First-principles data

* ZrPdSn (F-43m): AMSET (on r2SCAN's bands) μn in the cell 203.9 cm²/Vs, hole mobility μp in the solar cell 98.1 cm²/Vs
* hexagonal Ru₃W (P6̄m2): PBEsol+DMFT at 600 K with a fixed double counting, paramagnetic DMFT gap in the paramagnetic phase 0.0 eV, mass enhancement m*/m from DFT+DMFT 1.13, DMFT Sommerfeld coefficient Cel/T per formula unit 11.0 mJ/(mol K²), instantaneous local moment (DFT+DMFT) 1.576 Bohr magnetons, long-time μ_loc (DMFT) 0.11 Bohr magnetons
* TaMo2O6 (P42/mnm): r²SCAN ΔHf -2.38 eV atom⁻¹
* tetragonal ordered InAs₀.₅P₀.₅ (P4̄m2): r²SCAN bulk modulus B 63 GPa
* filled skutterudite Fe₄LaSb₁₂: r²SCAN shear modulus of elasticity 63 GPa, elastic modulus 146 GPa [measured: shear modulus = 57 GPa (skutterudite, 298 K, 99% dense), Young's modulus = 141 GPa (skutterudite, 298 K, 99% dense)]
* orthorhombic Co₂FeY₂ (Immm): r²SCAN maximum local magnetic moment 2.78 Bohr magnetons, saturation magnetisation μ_0M_s 0.00 T, absolute value of the spin polarization at EF 0.00 %, energy change from FM to the most stable non-FM ordering -39 meV per magnetic atom
* LuMg2Cr3S8 (R-3m): r²SCAN maximum local magnetic moment 2.80 Bohr magnetons, saturation magnetisation μ_0M_s 0.00 T, energy change from FM to the most stable non-FM ordering -3 meV per magnetic atom
* rhombohedral Al₃Fe₄Ti₂ (R3̄m): GGA-PBEsol crystallographic density Dx 5.62 g/cc, energy relative to competing phases 170 meV/atom, density of states at the Fermi energy 1.11 per eV per atom
* Fe2O(PO4) (C2/c): the RPA on the spins' coupling (on r2SCAN+U's orbitals) FM stabilisation energy in the random-phase approximation (RPA) -48 meV per magnetic atom
* zincblende aluminium phosphide (F4̄3m), (110) surface plane: r²SCAN surface energy 1.04 J m⁻²
* hexagonal CoAs (cobalt monoarsenide) (P6₃/mmc), (213̄0) surface plane: r2SCAN+rVV10 surface energy 1.60 J m⁻²
* LuO₃V perovskite: r2SCAN+U E(lowest collinear) − E(spin spiral) 0.0 meV per magnetic atom, fraction of the spin-twist energy cost canceled by competing exchange interactions 5 %, deviation from collinearity of the nearest mutually rotated spins in the spin spiral 0.00 deg, spin-spiral rotation angle per unit length 0 ° per nm
* rhombohedral Al₂B₂HgO₇ (R32): r²SCAN ΔHf -2.48 eV atom⁻¹
* fcc elemental gallium, spin polarisation off: r²SCAN crystallographic density Dx 6.47 g/cc, cohesive energy of the solid 2.70 eV atom⁻¹, density of states at the Fermi energy 0.40 per eV per atom [measured: Ga (Cmce): cohesive energy = 2.87 eV per atom (heat of atomization); Ga (α, Cmce): density = 5.9 g/cm³]
* MnNi2 (I41/amd), (114) surface: r²SCAN surface energy 2.24 J m⁻²
* tetragonal AgBO₄Zn₂ (I4̄2m): HSE calculated direct gap Eg^dir 3.11 eV
* FeCoSi (Pnma), (210) surface: r²SCAN surface energy 1.83 J m⁻²
* triclinic Al₂Cs₂O₉P₂ (P1̄): diffusion Monte Carlo on cohesion (with LDA's fixed nodes) E_coh (DMC) 5.52 eV atom⁻¹
* alpha-cristobalite silicon dioxide: r²SCAN crystallographic density Dx 2.32 g/cc, energy relative to competing phases 7 meV/atom, cohesive energy of the solid 6.46 eV atom⁻¹ [measured: density = 2.26 g/cm³ (cristobalite, X-ray density, phase in fly ash sintered at 1200 C, X-ray diffraction), cohesive energy = 6.4 eV per atom (α-cristobalite)]
* MnFeSiO4 (Pnma): r2SCAN+U+rVV10 bulk modulus B 140 GPa
* MgBeSi2P4 (I-4), (100) surface: r²SCAN ionization potential 5.02 eV
* monoclinic Ac₂C₂Te (C2/c): r²SCAN ΔHf -0.92 eV atom⁻¹
* monoclinic Cd₅OS₄ (P2₁): r2SCAN+rVV10 shear modulus of elasticity 16 GPa, elastic modulus 44 GPa
* tetragonal GeIn₂Te (I4̄2d): QSGW with the vertex Eg (QSGW with vertex corrections) 0.57 eV, smallest direct gap in vertex-corrected quasiparticle self-consistent GW 0.57 eV
* beta-HNiZr (Cmcm): r²SCAN shear modulus of elasticity 40 GPa, elastic modulus 109 GPa
* monoclinic Rh₇Si₄Tb₃ (C2/m), (203̄) surface plane: r²SCAN surface energy 1.81 J m⁻²
* polar corundum gallium iron oxide: r²SCAN volume 9.8 Å^3/atom
* tetragonal As₄Nb₅Pd₄ (I4/m): r²SCAN bulk modulus B 181 GPa
* rhombohedral aluminium carbide: AFQMC on cohesion (with the RPA's size correction) auxiliary-field QMC cohesive energy E_coh 5.51 eV atom⁻¹, ratio of the correlation contribution to the total cohesive energy 32 %
* B20 GeRu (P2₁3): G0W0 with the Wannier-Mott model (from r2SCAN) (remark: estimated for the indirect exciton, with the direct one at 0.40 eV, and with the binding by the Wannier-Mott model) calculated optical gap E_opt from G_0W_0 plus the Bethe-Salpeter equation 0.28 eV [measured: band gap = 0.15 eV (B20 cubic, ceramic, electrical resistivity)]
* tetragonal AlCo₂ (P4/mmm): r²SCAN maximum local magnetic moment 2.17 Bohr magnetons, saturation magnetisation μ_0M_s 0.85 T, absolute value of the spin polarization at EF 40 %, energy change from FM to the most stable non-FM ordering 23 meV per magnetic atom
* hexagonal AlPtTi (P6₃/mmc): r²SCAN magnetic moment per atom 0.00 μB/atom